ZnBeGe2As4 (C2, monoclinic); r²SCAN; mass density 5.091 g/cm3; average nearest-neighbour interatomic distance 2.353 Å; a-axis length 7.832 Å; lattice parameter b 11.04 Å; unit-cell parameter c 12.39 Å; ∠(a, c) of the conventional cell 108.4 degrees
InTlCu2Te4 (C2, monoclinic); PBEsol; mass density 6.585 g/cm3; average nearest-neighbour interatomic distance 2.626 Å; average distance between In and its 4 nearest neighbours 2.823 Å; average distance between Tl and its 4 nearest neighbours 2.894 Å
Bi3Ra2SbO12 (C2, monoclinic); r²SCAN; mass density 7.234 g/cm3; average nearest-neighbour interatomic distance 2.148 Å; a-axis length 13.16 Å; lattice parameter b 9.643 Å; unit-cell parameter c 5.558 Å; ∠(a, c) of the conventional cell 115.0 degrees
CaAlGaB2O7 (R3c); r²SCAN; mass density 2.784 g/cm3; average nearest-neighbour interatomic distance 1.538 Å; a-axis length 4.858 Å; unit-cell parameter c 47.36 Å; average distance between Al and its 4 nearest neighbours 1.753 Å; average distance between Ga and its 4 nearest neighbours 1.838 Å
Mn2PdPtTe8 (C2/m); PBEsol; mass density 8.271 g/cm3; average nearest-neighbour interatomic distance 2.625 Å; a-axis length 10.77 Å; lattice parameter b 7.795 Å; unit-cell parameter c 8.667 Å; ∠(a, c) of the conventional cell 127.8 degrees
MnMgBr6 (P-1, triclinic); r²SCAN; mass density 4.415 g/cm3; average nearest-neighbour interatomic distance 2.497 Å; average distance between Mn and its 6 nearest neighbours 2.470 Å
NiCu3Pd4Mn (Fmm2, orthorhombic); PBEsol; mass density 10.44 g/cm3; average nearest-neighbour interatomic distance 2.547 Å; a-axis length 3.767 Å; lattice parameter b 11.13 Å; unit-cell parameter c 11.08 Å; average distance between Cu and its 12 nearest neighbours 2.622 Å
Bi4Sb2Se4S2Te3 (P-1, triclinic); HSE06+D3; mass density 6.845 g/cm3; average nearest-neighbour interatomic distance 2.782 Å; a-axis length 7.179 Å; lattice parameter b 7.185 Å; unit-cell parameter c 10.25 Å; average distance between Bi and its 6 nearest neighbours 3.017 Å
PtIr3Eu2 (R-3m, rhombohedral); PBEsol; mass density 16.45 g/cm3; average nearest-neighbour interatomic distance 2.826 Å; a-axis length 5.342 Å; unit-cell parameter c 13.18 Å; average distance between Pt and its 6 nearest neighbours 2.684 Å; average distance between Ir and its 6 nearest neighbours 2.675 Å
Sn4GeC3 (Cm, monoclinic); r²SCAN; mass density 6.319 g/cm3; average nearest-neighbour interatomic distance 2.002 Å; a-axis length 12.24 Å; lattice parameter b 3.703 Å; unit-cell parameter c 6.810 Å; ∠(a, c) of the conventional cell 96.61 degrees
Mo2AsP2 (Cm, monoclinic); r²SCAN; mass density 6.693 g/cm3; average nearest-neighbour interatomic distance 2.360 Å; a-axis length 17.72 Å; lattice parameter b 3.354 Å; unit-cell parameter c 5.813 Å; ∠(a, c) of the conventional cell 109.1 degrees
InAu4Cu4 (Cm, monoclinic); PBEsol; mass density 14.21 g/cm3; average nearest-neighbour interatomic distance 2.627 Å; a-axis length 9.564 Å; lattice parameter b 8.519 Å; unit-cell parameter c 3.569 Å; ∠(a, c) of the conventional cell 111.6 degrees
PbBeMgGeP4 (I-4, tetragonal); r²SCAN; mass density 4.230 g/cm3; average nearest-neighbour interatomic distance 2.307 Å; a-axis length 5.605 Å; unit-cell parameter c 10.92 Å; average distance between Pb and its 4 nearest neighbours 2.624 Å; average distance between Ge and its 4 nearest neighbours 2.334 Å
BaSrYTaO6 (I-4); HSE06; mass density 6.750 g/cm3; average nearest-neighbour interatomic distance 2.157 Å; a-axis length 5.867 Å; unit-cell parameter c 8.445 Å; average distance between Ba and its 12 nearest neighbours 2.967 Å; average distance between Sr and its 12 nearest neighbours 2.959 Å
WMoV9 (Cm, monoclinic); r²SCAN; mass density 8.114 g/cm3; average nearest-neighbour interatomic distance 2.556 Å; a-axis length 12.49 Å; lattice parameter b 4.288 Å; unit-cell parameter c 6.526 Å; ∠(a, c) of the conventional cell 120.1 degrees
Ni2V5Nb (P-4m2, tetragonal); r²SCAN; mass density 7.356 g/cm3; average nearest-neighbour interatomic distance 2.406 Å; a-axis length 4.704 Å; unit-cell parameter c 4.743 Å; average distance between V and its 14 nearest neighbours 2.739 Å; average distance between Nb and its 14 nearest neighbours 2.754 Å
BiIn2Au6Sb3 (Pm, monoclinic); r²SCAN; mass density 11.62 g/cm3; average nearest-neighbour interatomic distance 2.829 Å; a-axis length 7.624 Å; lattice parameter b 5.586 Å; unit-cell parameter c 7.664 Å; ∠(a, c) of the conventional cell 119.6 degrees
GaAlIn3P5 (C2221, orthorhombic); HSE06; mass density 4.225 g/cm3; average nearest-neighbour interatomic distance 2.463 Å; a-axis length 5.709 Å; lattice parameter b 28.74 Å; unit-cell parameter c 5.711 Å; average distance between Ga and its 4 nearest neighbours 2.405 Å
ScSbS2 (C2/c); PBEsol; mass density 4.173 g/cm3; average nearest-neighbour interatomic distance 2.554 Å; a-axis length 16.48 Å; lattice parameter b 3.566 Å; unit-cell parameter c 6.307 Å; ∠(a, c) of the conventional cell 97.48 degrees
PtPd3Se8 (C2/m); r2SCAN+D3(BJ); mass density 7.946 g/cm3; average nearest-neighbour interatomic distance 2.512 Å; a-axis length 9.853 Å; lattice parameter b 7.486 Å; unit-cell parameter c 8.142 Å; ∠(a, c) of the conventional cell 127.1 degrees
La6As2SbBiP2 (C2/m, monoclinic); r²SCAN; mass density 6.089 g/cm3; average nearest-neighbour interatomic distance 3.052 Å; a-axis length 19.35 Å; lattice parameter b 4.463 Å; unit-cell parameter c 8.928 Å; ∠(a, c) of the conventional cell 103.3 degrees
Cd3Zn2STe4 (Cm, monoclinic); r²SCAN; mass density 5.551 g/cm3; average nearest-neighbour interatomic distance 2.595 Å; nearest-neighbor distance averaged over Zn atoms 2.352 Å
Ta2CaSrN2O4 (Pm, monoclinic); r²SCAN; mass density 7.423 g/cm3; average nearest-neighbour interatomic distance 2.053 Å; a-axis length 5.709 Å; lattice parameter b 3.960 Å; unit-cell parameter c 5.754 Å; ∠(a, c) of the conventional cell 90.50 degrees
Ga2CuPSeS (C2221, orthorhombic); HSE06; mass density 4.665 g/cm3; average nearest-neighbour interatomic distance 2.343 Å; a-axis length 5.444 Å; lattice parameter b 16.59 Å; unit-cell parameter c 5.437 Å; average distance between Se and its 4 nearest neighbours 2.439 Å
Ir2Sc12TeSe3 (P-6, hexagonal); r²SCAN; mass density 5.743 g/cm3; average nearest-neighbour interatomic distance 2.803 Å; a-axis length 7.548 Å; unit-cell parameter c 7.549 Å; average distance between Te and its 9 nearest neighbours 3.008 Å; average distance between Se and its 9 nearest neighbours 2.940 Å
Cd3Mg2O5 (Imm2, orthorhombic); r²SCAN; mass density 5.367 g/cm3; average nearest-neighbour interatomic distance 2.039 Å; a-axis length 3.400 Å; lattice parameter b 17.20 Å; unit-cell parameter c 4.928 Å; average distance between Cd and its 4 nearest neighbours 2.204 Å
ScHfAs (Pmm2, orthorhombic); r²SCAN; mass density 8.548 g/cm3; average nearest-neighbour interatomic distance 2.767 Å; average distance between Sc and its 5 nearest neighbours 2.816 Å; average distance between Hf and its 5 nearest neighbours 2.815 Å
Fe3Co6NiPd5 (Cm); PBEsol; mass density 10.07 g/cm3; average nearest-neighbour interatomic distance 2.470 Å; a-axis length 4.510 Å; lattice parameter b 7.803 Å; unit-cell parameter c 10.55 Å; ∠(a, c) of the conventional cell 99.05 degrees
Sb3As5Te6 (Pm, monoclinic); r²SCAN; mass density 6.078 g/cm3; average nearest-neighbour interatomic distance 2.753 Å; a-axis length 7.091 Å; lattice parameter b 4.127 Å; unit-cell parameter c 14.31 Å; ∠(a, c) of the conventional cell 100.9 degrees
arsenic triselenide (As2Se3) (C2/m, monoclinic); HSE06+D3; mass density 5.236 g/cm3; average nearest-neighbour interatomic distance 2.404 Å; a-axis length 13.57 Å; lattice parameter b 3.690 Å; unit-cell parameter c 10.58 Å; ∠(a, c) of the conventional cell 112.1 degrees; vs experiment: a = 13.37, b = 3.73, c = 9.31 Å (powder, diffraction, on the paper's own axes); As2Se3 (amorphous, glass): density 4.69 g/cm³
HfZr3Ir4Sb4 (P-42m); r²SCAN; mass density 10.95 g/cm3; average nearest-neighbour interatomic distance 2.741 Å; a-axis length 6.437 Å; unit-cell parameter c 6.251 Å; average distance between Hf and its 4 nearest neighbours 2.701 Å; average distance between Zr and its 4 nearest neighbours 2.766 Å
AlCo4B (I422, tetragonal); r²SCAN; mass density 7.400 g/cm3; average nearest-neighbour interatomic distance 2.254 Å; average distance between B and its 10 nearest neighbours 2.262 Å; average distance between Al and its 10 nearest neighbours 2.262 Å